Computed values

Compound & Space group & Method & Remark & Result & experiment \\
\hline
monoclinic In₅P₄As & Cm, monoclinic & PET-OMAD-S (machine-learned potential) & - & G_Hill 30.32 GPa; Young's modulus (Voigt–Reuss–Hill average) 78.35 GPa; polycrystalline Poisson's ratio ν (Hill average) 0.292; estimated Vickers hardness (empirical correlation) 4.579 GPa; v_L (polycrystal) 4.568 km s⁻¹; polycrystalline transverse sound velocity 2.476 km s⁻¹ & - \\
rhombohedral GaAl₂Sc₃N₆ & R3, rhombohedral & PET-OMAD-S (machine-learned potential) & - & G_Hill 63.98 GPa; Young's modulus (Voigt–Reuss–Hill average) 169.3 GPa; C11 259.7 GPa; C12 118.3 GPa; C13 120.9 GPa; C33 202.7 GPa & - \\
CdO & Fm-3m & PBE+U & - & G_Hill 52.10 GPa; Young's modulus (Voigt–Reuss–Hill average) 138.1 GPa; polycrystalline Poisson's ratio ν (Hill average) 0.325; v_L (polycrystal) 5.076 km s⁻¹; polycrystalline transverse sound velocity 2.583 km s⁻¹; Debye temperature from elastic constants 360.6 K & Debye temperature 450 K \\
trigonal GaIn₂N₃ & P3m1, trigonal & PET-OMat-S (machine-learned potential) & - & G_Hill 63.42 GPa; Young's modulus (Voigt–Reuss–Hill average) 163.6 GPa; C11 226.4 GPa; C12 83.62 GPa; C13 70.51 GPa; C33 268.3 GPa & - \\
hexagonal AlCoZr₆Sb & P6̄2m, hexagonal & MACE-MPA-0 (machine-learned potential) & doubtful: it relaxed to a cell whose proportions differ from the given one's by over 8% & G_Hill 48.59 GPa; Young's modulus (Voigt–Reuss–Hill average) 127.2 GPa; highest Γ-point phonon frequency of the simulation cell 262.2 cm^-1; ΔE relative to the P6̄ configuration -8.457 meV atom⁻¹ & - \\
tetragonal Ti₂AgLaO₆ & P4/mmm, tetragonal & MACE-MPA-0 (machine-learned potential) & - & G_Hill 82.41 GPa; Young's modulus (Voigt–Reuss–Hill average) 216.5 GPa; C11 320.2 GPa; C12 110.4 GPa; C13 142.0 GPa; C33 310.9 GPa & - \\
tetragonal VSrEuO₄ & I4mm, tetragonal & PET-OMat-S (machine-learned potential) & - & G_Hill 53.25 GPa; Young's modulus (Voigt–Reuss–Hill average) 140.5 GPa; C11 168.7 GPa; C12 105.1 GPa; C13 102.9 GPa; C33 211.7 GPa & - \\
cubic Ni₂CoMn & F4̄3m, cubic & PET-OMat-S (machine-learned potential) & - & G_Hill 46.51 GPa; Young's modulus (Voigt–Reuss–Hill average) 127.3 GPa; C11 170.0 GPa; C12 157.9 GPa; C44 127.5 GPa; polycrystalline Poisson's ratio ν (Hill average) 0.369 & - \\
In3GaAs2Bi2 & P-4m2 & DFT-PBE & doubtful & G_Hill 14.41 GPa; Young's modulus (Voigt–Reuss–Hill average) 38.54 GPa; C11 54.23 GPa; C12 34.36 GPa; C13 30.26 GPa; C33 57.34 GPa & - \\
tetragonal In₃PAs₂ & I4̄m2, tetragonal & SevenNet-l3i5 (machine-learned potential) & - & G_Hill 24.89 GPa; Young's modulus (Voigt–Reuss–Hill average) 64.07 GPa; C11 85.15 GPa; C12 25.90 GPa; C13 37.69 GPa; C33 78.52 GPa & - \\
cubic Mg₄ScY₃ & Im3̄m, cubic & PET-OMat-S (machine-learned potential) & - & G_Hill 22.32 GPa; Young's modulus (Voigt–Reuss–Hill average) 56.81 GPa; C11 52.95 GPa; C12 36.02 GPa; C44 41.70 GPa & - \\
tetragonal InCo₆AlN₂ & P4/mmm, tetragonal & PET-OMat-S (machine-learned potential) & - & G_Hill 86.30 GPa; Young's modulus (Voigt–Reuss–Hill average) 224.8 GPa; C11 323.8 GPa; C12 113.9 GPa; C13 123.1 GPa; C33 337.6 GPa & - \\
iridium & - & CHGNet 0.3.0 (machine-learned potential) & - & G_Hill 76.35 GPa; Young's modulus (Voigt–Reuss–Hill average) 213.6 GPa; C11 432.8 GPa; C12 310.0 GPa; C44 88.32 GPa; polycrystalline Poisson's ratio ν (Hill average) 0.399 & shear modulus 210 GPa (fcc, 298 K, annealed), Young's modulus 517 GPa (polycrystal, annealed), C11 580 GPa (fcc, 298 K), C12 242 GPa (fcc, 298 K), C44 256 GPa (single crystal, 300 K), Poisson's ratio 0.26 (fcc, 298 K, annealed) \\
tetragonal ZnMgRb₂F₆ & P4/mmm, tetragonal & DFT-PBEsol & - & G_Hill 41.85 GPa; Young's modulus (Voigt–Reuss–Hill average) 106.2 GPa; C11 128.9 GPa; C12 49.70 GPa; C13 50.39 GPa & - \\
tetragonal AlGa₃P₄ & P4̄m2, tetragonal & PET-OMAD-S+D3(BJ) (machine-learned potential) & - & G_Hill 44.28 GPa; Young's modulus (Voigt–Reuss–Hill average) 113.2 GPa; C11 154.2 GPa; C12 35.43 GPa; C13 65.45 GPa; C33 124.2 GPa & - \\
Al3As2Sb & P3m1 & PET-MAD-S 1.6 (machine-learned potential) & - & G_Hill 34.53 GPa; Young's modulus (Voigt–Reuss–Hill average) 87.12 GPa; C11 110.6 GPa; C12 37.61 GPa; C13 31.29 GPa; C33 126.8 GPa & - \\